{"formula": "triclinic Ag3AuPdSn", "sg": "P1, no. 1", "xc": "DFT-PBEsol", "volume [Å³/atom]": 17}
{"formula": "V2WMo2", "sg": "R-3m", "xc": "SevenNet-l3i5 (machine-learned potential)", "volume [Å³/atom]": 15}
{"formula": "NiIn4", "sg": "Pm-3m", "xc": "PET-OMat-S (machine-learned potential)", "volume [Å³/atom]": 25}
{"formula": "hexagonal Co3In3Pd2", "sg": "P-62m, no. 189", "xc": "SOGGA11", "energy of formation [eV/atom]": 0.0}
{"formula": "trigonal HgMgS2", "sg": "P3m1, no. 156", "xc": "DFT-PBEsol", "volume [Å³/atom]": 24}
{"formula": "cubic In6Zr", "sg": "Fm-3m, no. 225", "xc": "WC", "density of states within about 0.2 eV of the Fermi level [states/eV per atom]": 0.512}
{"formula": "Ir2Mg3", "sg": "P-3m1", "xc": "DFT-PBEsol", "density of states within about 0.2 eV of the Fermi level [states/eV per atom]": 0.890}
{"formula": "orthorhombic ClGeH3", "sg": "Cmc21, no. 36", "case": "at a pressure of 3 GPa", "xc": "rVV10", "lowest optical phonon at the zone centre (negative if imaginary) [cm⁻¹]": 60.91}
{"formula": "monoclinic AgO3Ta", "sg": "C2/m, no. 12", "xc": "DFT-PBEsol", "volume [Å³/atom]": 14, "measured": "AgO3Ta (R3c): volume 12.10 Å³/atom (diffraction)"}
{"formula": "monoclinic NbPd8Pt2Ta", "sg": "C2/m, no. 12", "xc": "rev-vdW-DF2", "energy of formation [eV/atom]": -0.4}
{"formula": "tetragonal Ca3Se4Sn", "sg": "P4/mmm, no. 123", "case": "at a pressure of 0.5 GPa", "xc": "AM05", "calculated smallest direct gap [eV]": 0.295}
{"formula": "tetragonal AlPdRhTa", "sg": "I4/mmm, no. 139", "xc": "DFT-PBEsol", "bulk modulus [GPa]": 221}
{"formula": "hexagonal BaCdSe2", "sg": "P63/mmc, no. 194", "xc": "DFT-PBEsol", "lowest optical phonon at the zone centre (negative if imaginary) [cm⁻¹]": 40.24}
{"formula": "rhombohedral Mo3Sb2V3", "sg": "R32, no. 155", "xc": "PET-OMat-S (machine-learned potential)", "bulk modulus [GPa]": 193}
{"formula": "tetragonal PSiTe2Zr2", "sg": "P-4m2, no. 115", "xc": "rev-vdW-DF2", "density of states within about 0.2 eV of the Fermi level [states/eV per atom]": 0.248, "shear modulus (Hill average) [GPa]": 35.15, "Young's modulus (Hill average) [GPa]": 85.73, "elastic constant C11 [GPa]": 161.5, "elastic constant C12 [GPa]": 30.60, "elastic constant C13 [GPa]": 25.18}
{"formula": "monoclinic FScSe", "sg": "C2/m, no. 12", "case": "+2.25% (001) biaxial strain", "xc": "r²SCAN+D3(BJ)", "lowest optical phonon at the zone centre (negative if imaginary) [cm⁻¹]": 87.16}
{"formula": "MgRuO4", "sg": "Pnc2", "xc": "MACE-MPA-0 (machine-learned potential)", "volume [Å³/atom]": 11}
{"formula": "triclinic Al4Cl4S3Se", "sg": "P1, no. 1", "xc": "rMS-RPBEl", "hole mass (harmonic mean over directions) [m_e]": 2.086}
{"formula": "NiGa2S4", "sg": "C2/m", "case": "-1.5% uniaxial strain along [010]", "xc": "OFR2", "net moment [μB/atom]": 0.0}
{"formula": "trigonal AsBi2Y3", "sg": "P-3m1, no. 164", "xc": "r²SCAN+SOC", "density of states within about 0.2 eV of the Fermi level [states/eV per atom]": 0.166}
{"formula": "monoclinic Cd3PbSe6Zn2", "sg": "Cm, no. 8", "xc": "PET-OMat-S (machine-learned potential)", "energy of formation [eV/atom]": -0.6}
{"formula": "trigonal Ag2Rh3Sb", "sg": "P-3m1, no. 164", "case": "(0001) biaxial strain, ε_∥ = +2.4%, ε_⊥ = 0", "xc": "DFT-r2SCAN", "lowest optical phonon at the zone centre (negative if imaginary) [cm⁻¹]": 66.52}
{"formula": "orthorhombic Co4Ge4LuSr", "sg": "Cmmm, no. 65", "xc": "DFT-PBEsol", "bulk modulus [GPa]": 122}
{"formula": "Ti3NbMoAl3", "sg": "P4mm", "xc": "rMS-RPBEl", "calculated band gap [eV]": 0.0}